crystal	space group	theory	remark	result	measured
Ba$_2$GeO$_6$Zr	Fm$\bar{3}$m, #225	HSE06	-	theoretical direct band gap 5.65 eV	-
Ga$_2$InRu	Pmn2$_1$, #31	HSE06	-	theoretical direct band gap 1.23 eV	-
B$_2$F$_7$K	R$\bar{3}$m, #166	PBE0	-	theoretical direct band gap 10.58 eV; crystal density 1.46 g/cm³; E$_{compound}$ − E$_{competing}$ phases 13 meV atom⁻¹	-
O$_4$ScTa	I$\bar{4}$m2, #119	HSE06	-	theoretical direct band gap 4.56 eV	-
half-Heusler IrSbZr	-	HSE06	-	theoretical direct band gap 2.45 eV	smallest direct gap 1.9 eV (powder, diffuse reflectance)
F$_8$Hg$_2$Pu	C2, #5	HSE06	-	theoretical direct band gap 3.69 eV	-
ordered Ga$_{0.5}$Al$_{0.5}$As	Pna2$_1$, #33	HSE06	-	theoretical direct band gap 1.95 eV	-
FeO$_4$P	Pc, #7	r2SCAN+U	-	theoretical direct band gap 3.22 eV	-
B$_2$H$_7$Li	C2, #5	PBE	-	theoretical direct band gap 6.20 eV	-
I$_2$O$_2$W	C2/c, #15	HSE06+D3	-	theoretical direct band gap 0.74 eV; bandgap calculated with spin–orbit coupling (SOC) 0.46 eV; crystal density 6.48 g/cm³; E$_{compound}$ − E$_{competing}$ phases -16 meV atom⁻¹	I2O2W (monoclinic): density 6.39 g/cm³ (298 K)
LiO$_2$Sm	Pnma, #62	PBEsol	4f levels left out	theoretical direct band gap 2.56 eV	-
LaTmO3	Pnma	PBE	4f levels left out	theoretical direct band gap 4.46 eV	-
Y4Bi2O9	C2/m	HSE06	-	theoretical direct band gap 4.08 eV	-
monoclinic Rb₂KScF₆	-	HSE06	-	theoretical direct band gap 8.76 eV; crystal density 3.27 g/cm³; E$_{compound}$ − E$_{competing}$ phases -11 meV atom⁻¹	-
BeCO$_3$	Ama2, #40	HSE06	-	theoretical direct band gap 8.01 eV	-
LiNSr	Pnma, #62	r2SCANh	-	theoretical direct band gap 1.73 eV; crystal density 3.65 g/cm³; E$_{compound}$ − E$_{competing}$ phases -12 meV atom⁻¹	-